Simulation summary

Compound, Symmetry, System, Theory, Remark, Result, observed
Al₃PSb₂, "I4̄m2, tetragonal", -, DFT (PBEsol), -, reciprocal of the direction-averaged inverse hole effective mass 0.209 m₀, -
alpha-titanium, -, -, PET-OMAD-S (machine-learned potential), -, bulk modulus K 109 GPa, bulk modulus = 105.1 GPa (α (hcp))
InAlN₂, "R3̄m, rhombohedral", -, DFT (PBEsol), -, calculated VBM–CBM gap 2.0 eV, "Al0.5In0.5N (alloy, wurtzite, P63mc): optical gap = 2.56 eV (film, sputtered on sapphire, degenerate n-type 10^20-10^21 cm-3, Burstein-Moss shifted)"
wurtzite cadmium sulfide, "P6₃mc, hexagonal", -, DFT (r2SCAN), -, reciprocal of the direction-averaged inverse hole effective mass 0.381 m₀, hole mass = 0.8 m_e (wurtzite)
Ga₂V, "P6/mmm, hexagonal", -, DFT (PBEsol), -, minimum optical phonon frequency ω_min at the Γ point (imaginary modes negative) 78.75 cm^-1, -
zinc-blende ZnSe, F-43m, -, GLLB-SC, -, electron band mass 0.12 m₀, electron mass = 0.16 m_e (cubic)
TiVCN, P3m1, -, WC, -, atomic volume 9 Å^3/atom, -
half-Heusler SnInLi, "F4̄3m, cubic", -, PET-OMAD-S (machine-learned potential), -, G_VRH 17.38 GPa; polycrystalline Young's modulus (Hill) 45.28 GPa; elastic stiffness coefficient c11 53.91 GPa; elastic stiffness coefficient c12 30.44 GPa; elastic stiffness coefficient c44 22.61 GPa; ν_VRH 0.303, -
white tin (tin), -, -, GFN1-xTB (tight binding), -, atomic volume 22 Å^3/atom, volume = 27.05 Å³/atom (diffraction)
B2 ruthenium aluminide, "Pm3̄m, cubic", under biaxial strain of -1.5% in the (111) plane, DFT (PBEsol), -, calculated VBM–CBM gap 0.0 eV, "unstrained RuAl (Pm-3m): band gap = 0 eV (metallic, no gap)"
cubic boron arsenide, -, under biaxial strain of +1% in the (001) plane, DFT (PBEsol), -, reciprocal of the direction-averaged inverse hole effective mass 0.223 m₀; G_VRH 125.1 GPa; polycrystalline Young's modulus (Hill) 285.5 GPa; strain-induced change in total energy 2.532 meV per atom; average in-plane stress (tensile positive) 3.002 GPa, "unstrained BAs (cubic, F-43m): shear modulus = 128 GPa, Young's modulus = 388 GPa (single crystal)"
W₂Ti, "P3̄m1, trigonal", -, DFT (PBE), -, atomic volume 16 Å^3/atom, -
Cd₂SSe, "P4̄m2, tetragonal", +2% [001] uniaxial strain, AM05, -, atomic volume 27 Å^3/atom, -
rock-salt barium telluride, "Fm3̄m, cubic", -0.75% [001] uniaxial strain, PBE0@PBE, -, calculated VBM–CBM gap 2.8 eV, -
CdZn₃Te₄, "P4̄3m, cubic", -, DFT (PBEsol), -, atomic volume 29 Å^3/atom, -
RuTi, "R3̄m, rhombohedral", -, DFT (PBEsol), -, atomic volume 14 Å^3/atom, RuTi (Pm-3m): volume = 14.47 Å³/atom (diffraction)
Al₂GaP₃, "I4̄m2, tetragonal", -0.8% [001] uniaxial strain, DFT-LDA, -, atomic volume 20 Å^3/atom, -
AlInScN₃, "P3m1, trigonal", at the lattice parameters of ScInGaN₃, DFT (PBEsol), -, calculated VBM–CBM gap 1.7 eV, -
Li2CaGeO4, I-42m, -, DFT (PBEsol), -, formation energy per atom -2.3 eV per atom, -
ε-TiH2, I4/mmm, at 7.5 GPa, DFT (PBEsol), -, change in cell volume -4.506 %, -
Zr₂CN, "R3̄m, rhombohedral", -, rev-vdW-DF2, -, atomic volume 12 Å^3/atom, -
VTaC₂, "P6̄m2, hexagonal", -, SevenNet-l3i5 (machine-learned potential), without LO-TO splitting, ω_max(Γ) 687 cm^-1, -
AlNbMoC, "P6̄m2, hexagonal", -, SevenNet-l3i5 (machine-learned potential), -, elastic stiffness coefficient c44 76.86 GPa; ν_VRH 0.320; polycrystalline P-wave velocity 6.056 km/s; transverse sound velocity vt of the polycrystalline aggregate 3.114 km/s; θD^el 427.9 K, -
AlGaP₂, "P3m1, trigonal", under biaxial strain of +1% in the (0001) plane, PET-OMat-S+D3(BJ) (machine-learned potential), -, strain-induced change in total energy 2.427 meV per atom; average in-plane stress (tensile positive) 1.882 GPa, -